{"compound": "Ga2S2Te", "space_group": "I4_1md, no. 109", "system": "+3.6% biaxial strain in (001), no Poisson relaxation", "method": "r²SCAN+D3(BJ)", "remark": "doubtful", "conduction-band effective mass [m_e]": 0.51}
{"compound": "ordered ZnS0.75Se0.25", "space_group": "Pm, no. 6", "method": "GGA-PBEsol", "remark": "without LO-TO splitting", "top zone-centre optical mode [cm⁻¹]": 329}
{"compound": "Ge4HfN8Si", "space_group": "R3m, no. 160", "method": "r²SCAN", "length of lattice vector a [angstrom]": 5.893, "unit-cell edge length c [angstrom]": 14.32, "ρ [g/cc]": 7.045, "mean nearest-neighbor separation [angstrom]": 1.929, "minimum first-shell distance around N [angstrom]": 1.883, "maximum first-shell bond length around nitrogen [angstrom]": 2.037}
{"compound": "LiOSV", "space_group": "P3m1, no. 156", "method": "GGA-PBEsol", "average Fermi velocity [10⁵ m/s]": 2.478}
{"compound": "CoRh", "space_group": "P3m1, no. 156", "method": "PET-OMat-S (machine-learned potential)", "remark": "not the ground state", "C44 [GPa]": 92.46, "Poisson's ratio (Voigt–Reuss–Hill average)": 0.272, "aggregate compressional wave velocity VP [km/s]": 5.778, "transverse sound velocity vt of the polycrystalline aggregate [km/s]": 3.235, "elastic Debye temperature θD [K]": 459.4}
{"compound": "ordered W0.5Mo0.5STe", "space_group": "P-6m2, no. 187", "system": "+4.5% biaxial strain in (0001), no Poisson relaxation", "method": "PBE+D3(BJ)", "strain energy [meV per atom]": 50.40, "average of the two in-plane principal stresses (tension taken as positive) [GPa]": 8.174}
{"compound": "ordered Ba0.5Sr0.5ZrO3", "space_group": "P4/mmm, no. 123", "method": "r²SCAN", "length of lattice vector a [angstrom]": 4.178, "unit-cell edge length c [angstrom]": 8.356, "ρ [g/cc]": 5.731, "mean nearest-neighbor separation [angstrom]": 2.253, "minimum first-shell distance around O [angstrom]": 2.062, "maximum first-shell bond length around oxygen [angstrom]": 2.116}
{"compound": "nickel bromide (NiBr2)", "system": "freestanding sheet, in-plane uniaxial ε = +2%, ⊥ shortest lattice translation, other dimensions kept constant", "method": "GGA-PBE", "net magnetic moment μ [Bohr magnetons per atom]": 0.67}
{"compound": "FeCo6Ni5", "space_group": "P3m1", "method": "GGA-PBE", "net magnetic moment μ [Bohr magnetons per atom]": 1.30}
{"compound": "ordered CuAlSe1.5Te0.5", "space_group": "C2, no. 5", "system": "under uniaxial strain of +1.6% in the [100] direction", "method": "GGA-PBEsol", "conduction-band effective mass [m_e]": 0.11}
{"compound": "Br6KNa2Sb", "space_group": "P4/m, no. 83", "method": "r²SCAN+rVV10", "harmonic average of the effective mass of holes over crystal directions [m_e]": 0.444}
{"compound": "NiWO4", "space_group": "P2/c", "method": "GGA-PBEsol", "max. atomic spin moment ms [μ_B]": 1.506, "lab value": "ordered moment = 2.25 μB (single crystal, for Ni, single-crystal neutron diffraction)"}
{"compound": "NiPdRh4S8", "space_group": "F-43m, no. 216", "system": "6 GPa", "method": "GGA-PBEsol", "electronic DOS in a window of about ±0.4 eV centered on the Fermi energy [states/eV per atom]": 0.571}
{"compound": "Ga2SeS", "space_group": "Pmn21", "method": "HSE06@PBE", "calculated minimum vertical band gap [eV]": 2.239}
{"compound": "Al4C5HfZr", "space_group": "R3m, no. 160", "system": "(0001) in-plane biaxial strain of -3%", "method": "GGA-PBEsol", "length of lattice vector a [angstrom]": 3.222, "unit-cell edge length c [angstrom]": 41.32, "ρ [g/cc]": 5.871, "mean nearest-neighbor separation [angstrom]": 2.044, "minimum first-shell distance around Hf [angstrom]": 2.285, "maximum first-shell bond length around hafnium [angstrom]": 2.318}
{"compound": "GeHgNi4", "space_group": "P-6m2, no. 187", "method": "GGA-PBEsol", "ρ [g/cc]": 11.18, "mean nearest-neighbor separation [angstrom]": 2.411, "length of lattice vector a [angstrom]": 4.146, "unit-cell edge length c [angstrom]": 5.069, "mean distance between the mercury site and the 11 closest atoms [angstrom]": 2.602}
{"compound": "silica (SiO2)", "space_group": "P2_13, no. 198", "system": "under uniaxial strain of -1.2% in the [110] direction", "method": "PET-OMat-S+D3(BJ) (machine-learned potential)", "volume per atom [Å^3/atom]": 14.2, "lab value": "unstrained SiO2 (P213): volume = 15.29 Å³/atom (diffraction)"}
{"compound": "magnesium tin nitride (MgSnN2)", "space_group": "P3m1, no. 156", "method": "PET-OMAD-S (machine-learned potential)", "volume per atom [Å^3/atom]": 14.0}
{"compound": "Sn3In", "space_group": "Pm-3m", "method": "GGA-PBEsol", "volume per atom [Å^3/atom]": 26.3}
{"compound": "CGe2O6", "space_group": "C222, no. 21", "method": "r²SCAN+D3(BJ)-ATM", "volume per atom [Å^3/atom]": 12.9}
{"compound": "ordered Hg0.5Zn0.5O", "space_group": "Cmmm, no. 65", "system": "under uniaxial strain of +3.6% in the [100] direction", "method": "GGA-PBE", "strain energy [meV per atom]": 3.961, "uniaxial tensile stress (negative in compression) [GPa]": 2.361}
{"compound": "Nb3Ga", "space_group": "Pm-3n", "system": "on the lattice of V3Ga", "method": "BLYP", "electronic DOS in a window of about ±0.2 eV centered on the Fermi energy [states/eV per atom]": 1.144}
{"compound": "YAlS3", "space_group": "R-3c", "method": "SevenNet-l3i5 (machine-learned potential)", "remark": "without LO-TO splitting", "top zone-centre optical mode [cm⁻¹]": 379}
{"compound": "O6OsPbSrZr", "space_group": "I-4, no. 82", "method": "MACE-MPA-0 (machine-learned potential)", "E_form [eV/atom]": -2.25}
{"compound": "Al2Ge2Se5", "space_group": "P-3m1, no. 164", "method": "r²SCAN+rVV10", "remark": "doubtful", "electronic DOS in a window of about ±0.2 eV centered on the Fermi energy [states/eV per atom]": 0.031}
{"compound": "KCrSnO4", "space_group": "Cc", "method": "r²SCAN", "max. atomic spin moment ms [μ_B]": 2.750}
{"compound": "Br2O2ZnZr", "space_group": "P4mm, no. 99", "method": "PBE+D3(BJ)", "remark": "without LO-TO splitting", "top zone-centre optical mode [cm⁻¹]": 584}
{"compound": "InPb", "space_group": "C2/m", "method": "r²SCAN", "electronic DOS in a window of about ±0.2 eV centered on the Fermi energy [states/eV per atom]": 0.435, "average Fermi velocity [10⁵ m/s]": 11.27}
{"compound": "B2NP", "space_group": "P3m1, no. 156", "method": "rev-vdW-DF2", "harmonic average of the effective mass of holes over crystal directions [m_e]": 0.333}
{"compound": "SnSe", "system": "sheet", "method": "GGA-PBEsol", "remark": "doubtful: the k-points may have missed a band edge, or a crossing of bands", "EA [eV]": 3.48}
{"compound": "Co2IrTa", "space_group": "P4/mmm, no. 123", "method": "GGA-PBEsol", "remark": "without LO-TO splitting", "top zone-centre optical mode [cm⁻¹]": 244}
{"compound": "GeHfO4", "space_group": "Cmmm, no. 65", "method": "GGA-PBEsol", "harmonic average of the effective mass of holes over crystal directions [m_e]": 1.696}